DFT results

| Formula | Space group | System | Theory | Remark | Result | lab value |
|---|---|---|---|---|---|---|
| TiTaSi2As2 | P4mm | using the TaVSi2As2 cell parameters | hybrid DFT (HSE06) | - | average DOS within approximately ±0.2 eV of the Fermi level 0.221 states/eV per atom | - |
| Mg2Y3Sc | P4/mmm | +3% uniaxial strain along [100], other dimensions held | DFT (PBEsol) | without LO-TO splitting | ω_max(Γ) 216 cm-1 | - |
| SnGe3Si6 | Imm2 | - | r²SCAN+rVV10 | - | calculated energy band gap 0.24 eV | - |
| α-VSr2O4 | - | +3% isotropic strain within the (001) plane | PET-OMat-S (machine-learned potential) | without LO-TO splitting | ω_max(Γ) 609 cm-1 | unstrained VSr2O4 (tetragonal K2NiF4-type, I4/mmm): highest zone-centre phonon 612 cm⁻¹ (ceramic, 13 K, infrared reflectivity) |
| Ni2Nb | P6/mmm | using the MoNi2 cell parameters | BEEF-vdW | doubtful | lowest zone-center optical phonon frequency (negative if imaginary) -40.51 cm-1 | - |
| ZnSe2C2O6F6 | R-3 | - | MVS | - | m_h* (harmonic average over directions) 2.643 m0 | - |
| AuPtSr2 | P4/mmm | - | DFT (r2SCAN) | - | average DOS within approximately ±0.2 eV of the Fermi level 0.463 states/eV per atom; mean magnitude of the group velocity on the Fermi surface 6.179 10⁵ m/s; polarization-averaged intraband plasma energy 4.971 eV; basal-plane Drude plasma energy ħω_p 5.020 eV; free-carrier plasma energy in the c direction 4.871 eV; direction-averaged ρλ 16.07 10⁻¹⁶ Ω m² | - |
| chalcopyrite ZnGeSb2 | - | - | PET-OMAD-S (machine-learned potential) | - | lowest zone-center optical phonon frequency (negative if imaginary) 50.45 cm-1 | - |
| Sn2CdPbSe4 | Pmmm | - | N12 | without LO-TO splitting | ω_max(Γ) 140 cm-1 | - |
| Si2CGe | Pmn21 | - | DFT-LDA | - | average DOS within approximately ±0.2 eV of the Fermi level 0.157 states/eV per atom | - |
| BrCl | Cmcm | +1% biaxial strain in the (100) plane | HSE06+BSE | - | binding energy E_bind of the lowest momentum-direct exciton 1.638 eV; lowest bright exciton energy 2.609 eV | - |
| VMoS4 | Amm2 | on the lattice of WMoS4 | r²SCAN+D3(BJ) | - | lowest zone-center optical phonon frequency (negative if imaginary) 170.0 cm-1 | - |
| MoNi | Pmma | +6.75% shear strain between [001] and [100] | DFT-LDA | - | average DOS within approximately ±0.2 eV of the Fermi level 0.915 states/eV per atom; mean magnitude of the group velocity on the Fermi surface 3.190 10⁵ m/s | - |
| Mn2CoAl3 | P4/mmm | - | MVS | doubtful | average DOS within approximately ±0.2 eV of the Fermi level 0.506 states/eV per atom; degree of spin polarisation around E_F -21.57 %; largest local magnetic moment (spin contribution) 3.131 μ_B | - |
| Cu2Lu2Sr2Se3S3 | Cm | +3% axial strain in the [010] direction | HSE03+SOC | - | calculated energy band gap 1.92 eV | - |
| rocksalt InN | - | -1.6% isotropic strain within the (110) plane | rSCAN | - | total energy per atom referenced to zero strain 8.175 meV atom⁻¹; average in-plane stress (tensile positive) -6.425 GPa | - |
| ZnNiLa | P4/nmm | - | DFT (PBEsol) | - | average DOS within approximately ±0.2 eV of the Fermi level 0.728 states/eV per atom; polarization-averaged intraband plasma energy 4.569 eV; basal-plane Drude plasma energy ħω_p 5.207 eV; free-carrier plasma energy in the c direction 2.902 eV; direction-averaged ρλ 11.63 10⁻¹⁶ Ω m²; basal-plane resistivity scaling figure of merit (ρ_0λ) 9.083 10⁻¹⁶ Ω m² | - |
| SrNiO3 | P63mc | - | hybrid DFT (HSE06) | - | lowest zone-center optical phonon frequency (negative if imaginary) 83.60 cm-1 | - |
| Nb2N | R-3m | - | PBEsol+DMFT | - | largest lasting magnetic moment of any d shell in the paramagnetic regime 0.084 μ_B; largest instantaneous d-shell moment m_inst 1.682 μ_B; quasi-particle mass in units of the bare band mass 1.108 | - |
| LuCuSnS3 | P21/m | - | DFT (r2SCAN) | - | calculated lowest direct band-gap energy E_dir 1.809 eV | - |
| AlCo4La | Cmmm | - | hybrid DFT (HSE06) | - | cell volume per atom 16.7 Å3/atom | - |
| Al2Zn4Ba2SiGe | Amm2 | -1.5% axial strain in the [001] direction | PET-MAD-S 1.6 (machine-learned potential) | without LO-TO splitting | ω_max(Γ) 343 cm-1 | - |
| AlFeCr2 | Pmmm | -1.2% isotropic strain within the (001) plane | DFT (PBEsol) | doubtful | longest Al bond length in the first coordination shell 2.859 Å; (001) out-of-plane strain 0.765 % | - |
| Al2GaScN4 | Pmm2 | +3% isotropic strain within the (001) plane | DFT (r2SCAN) | - | total energy per atom referenced to zero strain 12.65 meV atom⁻¹; average in-plane stress (tensile positive) 5.602 GPa | - |
| NiAs-type SnCu | P63/mmc | -2.4% biaxial strain in the (10-10) plane | DFT (PBEsol) | - | average DOS within approximately ±0.2 eV of the Fermi level 0.319 states/eV per atom; mean magnitude of the group velocity on the Fermi surface 11.61 10⁵ m/s; average in-plane stress (tensile positive) -3.270 GPa | - |
| cubic perovskite BaNbO3 | Pm-3m | at 5 GPa | rMS-RPBEl | - | cell volume per atom 13.6 Å3/atom | BaNbO3 (Pm-3m) at ambient pressure: volume 13.18 Å³/atom (diffraction) |
| inverse Heusler CoFe2Si | - | - | PET-OMat-S (machine-learned potential) | without LO-TO splitting | ω_max(Γ) 319 cm-1 | - |
| Ti4IrAu | P4/mmm | - | DFT (r2SCAN) | - | formation enthalpy -0.58 eV/atom | - |
| AlMnW | I4mm | using the CrMnAl cell parameters | DFT (r2SCAN) | - | mean nearest-neighbour distance 2.421 Å; avg. NN distance at the W site (13 neighbors) 2.629 Å | - |
| GaInSe3 | Cc | - | evGW@r²SCAN | - | calculated energy band gap 2.23 eV | - |
| CdSrBaAs2 | Cmc21 | - | DFT (PBEsol) | - | bulk modulus K 42 GPa | - |
| MnO | Cmc21 | -2% biaxial strain in the (001) plane | LDA+U | - | net magnetic moment μ 0.00 Bohr magnetons per atom | - |